Calculated properties

- InAlO3 [R-3c]: PBE0@PBE calculated VBM–CBM gap 4.41 eV
- YGa3 [Pm-3m, cubic], at the lattice parameters of YAl3: DFT-LDA (remark: doubtful) average Fermi velocity 6.626 10⁵ m/s
- Ta5VN3 [Cm, monoclinic]: r2SCAN meta-GGA E_form -1.02 eV per atom
- Hf5C2N3 [I4/mmm, tetragonal], uniaxial strain ε = +2.4% along [001]: LAK density of states within about 0.2 eV of the Fermi energy 0.221 states/eV per atom
- InB2N3 [Cmcm, orthorhombic]: rev-vdW-DF2 mass per unit volume 4.368 g cm⁻³, mean NN distance 1.543 Å, unit-cell edge length a 2.714 Å, lattice parameter b 15.54 Å, lattice parameter c 6.433 Å, mean bond length between the In site and its 3 nearest neighbours 2.025 Å
- Zn2PI [P-6m2, hexagonal], under an applied pressure of 0.5 GPa: rVV10 cell volume per atom 22.0 Å³/atom
- NbTaAl6 [C2/m, monoclinic], (001) plane strained biaxially by +1%: DFT (PBE) cell volume per atom 16.2 Å³/atom
- Cs2PbGeI6 [P4/mmm, tetragonal]: PET-OMat-S (machine-learned potential) incompressibility 17 GPa
- Mg16Eu2Pt7 [Cmmm, orthorhombic]: PBE+U unit-cell edge length a 12.24 Å, lattice parameter b 19.55 Å, lattice parameter c 4.448 Å
- LiAgCl2 [R-3m, rhombohedral]: DFT (PBE) me* 0.39 m0
- yttrium oxytelluride [I4/mmm, tetragonal]: DFT (PBE) lowest zone-centre optic mode frequency (negative when imaginary) 61.98 1/cm, mean high-frequency relative permittivity 7.208, n∞ (orientational average) 2.685, linear birefringence (e-ray index minus o-ray index) -0.402
- Co7Cu3 [Amm2, orthorhombic], uniaxial strain ε = -1% along [010]: DFT (PBEsol) calculated VBM–CBM gap 0.00 eV
- In2GaSe3, free-standing 2D crystal, uniaxial Δa/a0 = +0.5%, with a the shortest lattice vector: HSE06@PBE valence band maximum below the vacuum level 6.25 eV
- SrMg2Co9 [P6_3/mmc, hexagonal]: DFT (PBE) cell volume per atom 14.0 Å³/atom
- HCoSe2 [Cmcm, orthorhombic], at the lattice parameters of HFeSe2: DFT (PBEsol) density of states within about 0.2 eV of the Fermi energy 0.379 states/eV per atom
- Ti2CdSi [Pmmm]: PBE+SOC density of states within about 0.2 eV of the Fermi energy 0.904 states/eV per atom, average Fermi velocity 2.409 10⁵ m/s
- magnesium tin nitride [R3m, rhombohedral]: PBE+D3 incompressibility 109 GPa
- ZnPb3O4 [I4mm, tetragonal]: PBE+D3(BJ) (remark: doubtful) lattice parameter c 9.437 Å
- Ta7NbC8 [C2/m, monoclinic], (001) plane strained biaxially by -1%: DFT (PBE) unit-cell edge length a 20.57 Å, lattice parameter b 3.131 Å, lattice parameter c 5.519 Å, mass per unit volume 13.65 g cm⁻³, mean NN distance 2.222 Å, shortest Nb–X distance (X in the first shell) 2.237 Å
- YTiO3 [R-3c, rhombohedral]: SevenNet-0 (machine-learned potential) E_form -3.18 eV per atom
- ZrTiC2 [Pmmn]: PET-OMat-S (machine-learned potential) VRH shear modulus G 154.7 GPa, VRH Young's modulus 377.1 GPa
- TlAg3Se2 [C2/m], -0.8% biaxial strain in the (001) plane: DFT (PBE) strain energy 0.460 meV per atom, average in-plane stress (tensile positive) -0.372 GPa
- 4H-silicon carbide, (0001) plane strained biaxially by +2.25%: PET-OMat-S (machine-learned potential) cell volume per atom 10.9 Å³/atom; vs lab value: unstrained SiC (R3m): volume 10.36 Å³/atom (diffraction)
- Ga3AlAs4 [Pm]: DFT (PBE) shortest Ga–X distance (X in the first shell) 2.492 Å, maximum first-shell bond length around gallium 2.506 Å
- Hf3IrSi4 [Pm, monoclinic]: DFT (PBEsol) mass per unit volume 10.99 g cm⁻³, mean NN distance 2.539 Å, unit-cell edge length a 5.131 Å, lattice parameter b 3.825 Å, lattice parameter c 6.476 Å, conventional unit cell angle β 92.40 °
- GaGe11 [Cm, monoclinic]: DFT (PBEsol) mass per unit volume 6.564 g cm⁻³, mean NN distance 2.662 Å, unit-cell edge length a 15.97 Å, lattice parameter b 5.056 Å, lattice parameter c 5.527 Å, conventional unit cell angle β 100.0 °
- Ga4Sb3As [P-43m, cubic]: DFT-LDA density of states within about 0.2 eV of the Fermi energy 0.022 states/eV per atom
- NdRh3C [Pm-3m]: DFT (PBEsol) (remark: doubtful) density of states within about 0.2 eV of the Fermi energy 0.163 states/eV per atom
- HfOs [Pm-3m], +1% biaxial strain in the (111) plane: PW91 density of states within about 0.2 eV of the Fermi energy 0.143 states/eV per atom, strain energy 4.048 meV per atom, average in-plane stress (tensile positive) 3.772 GPa
- molybdenum diselenide, free-standing 2D crystal, uniaxially strained in-plane by +1.2%, normal to a shortest lattice vector: DFT-LDA valence band maximum below the vacuum level 5.42 eV
- zinc sulphide [P6_3/mmc, hexagonal]: DFT (PBEsol) cell volume per atom 16.0 Å³/atom; vs lab value: ZnS (8-layer polytype, P63mc): volume 19.71 Å³/atom (diffraction)
- Sc2GeSiO7 [Cm, monoclinic]: DFT (PBEsol) (remark: doubtful) hole conductivity effective mass (directional harmonic mean) 2.901 m0